| crystal | symmetry | experiment | method | volume per atom [A^3/atom] |
|---|---|---|---|---|
| FeCo | Amm2 | FeCo (Pm-3m): volume = 11.66 Å³/atom (diffraction) | EAM (force field) | 11 |
| Bi2ZnBa2 | Ibam | volume = 36.96 Å³/atom (200 K, diffraction) | PET-OMAD-S (machine-learned potential) | 37 |
| NiPt2CoSi2 | R3m | - | PET-OMat-S (machine-learned potential) | 14 |
| TiSnS4 | P2/m | - | DFT (LDA) | 20 |
| ordered InAs0.75P0.25 | P-43m | - | MACE-MPA-0 (machine-learned potential) | 29 |
| SrCsCl3 | P1 | - | DFT (PBE) | 37 |
| ordered Sn0.75Ge0.25Se2 | P2/m | - | MACE-MPA-0+D3(BJ) (machine-learned potential) | 25 |
| alpha-W | - | volume = 15.85 Å³/atom (298 K, diffraction) | DFT (r2SCAN) | 16 |
| AlIn4As3Sb2 | Cm | - | DFT (PBEsol) | 29 |
| Ga2ScInO6 | R3 | - | DFT (PBEsol) | 11 |
| Sn2SiGeO8 | Immm | - | DFT (PBEsol) | 10 |
| RbKSeBr6 | I-4m2 | - | DFT (PBE) | 35 |
| TiHf2SiO8 | I-4m2 | - | DFT (PBE) | 12 |
| CoFe4 | R-3m | - | DFT (PBE) | 12 |
| In2AlPAs2 | P3m1 | - | MACE-MPA-0 (machine-learned potential) | 26 |
| costibite CoSbS | - | volume = 17.15 Å³/atom (diffraction) | DFT (PBEsol) | 16 |
| TiMoSi4 | P2/c | - | DFT (PBEsol) | 14 |
| ordered Mg0.75Zn0.25O | R-3m | - | DFT (PBEsol) | 9 |
| ReTaSi4 | C2/m | - | DFT (PBE) | 14 |
| beta-Sn | - | volume = 27.06 Å³/atom (298 K, diffraction) | PET-OMAD-S (machine-learned potential) | 27 |
| Ba2CaPbGe4O12 | I4/mmm | - | DFT (PBEsol) | 11 |
| SnPbI4 | P2/m | - | SevenNet-l3i5+D3(BJ) (machine-learned potential) | 41 |
| CsLiCl2 | P4/nmm | - | revPBE+D3(BJ) | 29 |
| Ti2WGe6 | C222 | - | DFT (PBEsol) | 15 |
| Nb3GaAl2N8 | Pm | - | DFT (LDA) | 14 |
| LiK2P | Cmcm | - | DFT (LDA) | 26 |
| ordered Ge0.5Si0.5N | I-42d | - | PET-OMat-S (machine-learned potential) | 12 |
| Hf5ZrAlGaN2 | Cm | - | DFT (PBEsol) | 16 |
| Sc2YN3 | C2/m | - | PET-OMat-S (machine-learned potential) | 13 |
| tetragonal SnP | - | - | RPBE | 24 |
| Sn3CaSe3S | Pm-3m | - | DFT (r2SCAN) | 26 |
| Sc2MgGeO6 | P2_1/c | - | DFT (r2SCAN) | 10 |